Calculations on Sc3TaC2NBr in P63mc with DFT (r2SCAN) yield a net magnetic moment μ of 0.00 μB per atom.
Calculations on Sc3As2 in Pnma with DFT (r2SCAN) yield an average volume per atom of 20.4 Å³ per atom. In experiments on it, the volume is 20.49 Å³/atom (diffraction).
With DFT (r2SCAN), we obtain for Nb5In in P4/mmm an average volume per atom of 18.6 Å³ per atom.
With DFT (r2SCAN), we obtain for Gd8AgGa7O24 in P1 a G of 76 GPa and a Young's modulus E of 200 GPa.
With DFT (r2SCAN), we obtain for a (211)-oriented surface of silver sulfide (Ag2S) in Pn-3m an E_surf of 0.25 J/m².
Calculations on K2LiAlAs2 in P-4m2 with r2SCAN+rVV10 yield a G of 22 GPa and a Young's modulus E of 55 GPa.
With DFT (r2SCAN), we obtain for a Fe3Co(111) slab in P4/mmm a vacuum work function of 4.92 eV.
With derived from HSE06, and from the study of a defect (r2SCAN, against HSE06's band edges, with one trapped carrier's self-interaction removed), and from the study of a defect (r2SCAN, against HSE06's band edges), we obtain for the hydrogen interstitial (H(i)) in hafnium titanate (HfTiO4) in Pca21 a defect formation energy of hydrogen in the +1 charge state at the hydrogen donor transition level of 1.79 eV.